Calculated properties

At the WC level, ordered Sn0.5Ge0.5 [No. 51] (at 6 GPa) shows a calculated bandgap of 0.00 eV.
According to HSE06, GeSi2 [No. 119] (+2.4% strain along [001], no Poisson relaxation) has a calculated bandgap of 1.04 eV.
According to PBEsol+DMFT, VCoGe [P63/mmc] has a calculated bandgap of 0.00 eV.
At the r2SCANh level, ordered Sc0.5In0.5N [No. 156] (ε_[1-100] = -3%, uniaxial) shows a calculated bandgap of 2.30 eV.
According to r2SCAN+D3(BJ), K3GeSe3 [No. 12] has a calculated bandgap of 2.32 eV.
At the DD-r2SCANH level, rock-salt barium monoxide shows a calculated bandgap of 4.18 eV. As measured, it has a band gap of 4.0 eV (rocksalt).
According to r2SCAN, Sr2IrPtN2 [No. 47] has a calculated bandgap of 0.00 eV.
At the r2SCAN+rVV10 level, L12 FePd3 (at 2.5 GPa) shows a calculated bandgap of 0.00 eV. Measurements on FePd3 (Pm-3m) at ambient pressure find a band gap of 0 eV (a metal, no gap).
At the optB86b-vdW level, Pb2GeSiTe8 [C2/m] shows a calculated bandgap of 0.00 eV.
According to HSE06, CaZn4Si3 [P4/mmm] has a calculated bandgap of 0.00 eV.
At the HSE06 level, CaAu3B [No. 187] shows a calculated bandgap of 0.00 eV.
According to HSE06, Ga2Al3N3P2 [R3m] (at 5 GPa) has a calculated bandgap of 0.00 eV.
At the HSE06 level, RbKAu2SeS [Amm2] shows a calculated bandgap of 2.80 eV.
At the HSE06 level, TiSi3O8 [No. 47] shows a calculated bandgap of 2.71 eV.
According to N12-SX, GaAl3P3Sb [No. 38] has a calculated bandgap of 1.12 eV.
At the GW (G0W0 from PBEsol) level, Sr2Zn3CdO6 [No. 5] (same cell size and shape as Ba2Zn3CdO6) shows a calculated bandgap of 1.85 eV.
According to DD-PBE0, Ag2HgCl2Br2 [No. 5] ([001]–[010] shear strain: +3.38%) has a calculated bandgap of 3.30 eV.
According to HSE06, MgScNi [I4mm] has a calculated bandgap of 0.00 eV.
At the DD-RSH-CAM level, SrMgZn2HF7 [Amm2] shows a calculated bandgap of 8.32 eV.
According to HISS, Sc4In3N7 [No. 160] has a calculated bandgap of 2.43 eV.
According to SCAN0, AlBPSb [No. 156] has a calculated bandgap of 2.04 eV.
According to GFN1-xTB (tight binding), VWMo2S6Se2 [No. 1] (remark: doubtful: it relaxed to a cell whose proportions differ from the given one's by over 8%) has a calculated bandgap of 0.00 eV.
According to r2SCAN, Ge3S2Se4 [No. 164] (remark: doubtful: the gap is so narrow that the bands may be crossed or inverted) has a calculated bandgap of 0.07 eV.
At the HSEsol level, In3GaAs4 [P-4m2] shows a calculated bandgap of 0.55 eV. In experiments on In0.75Ga0.25As (alloy, F-43m), the band gap is 0.57 eV (12 K, band-to-band photoluminescence peak).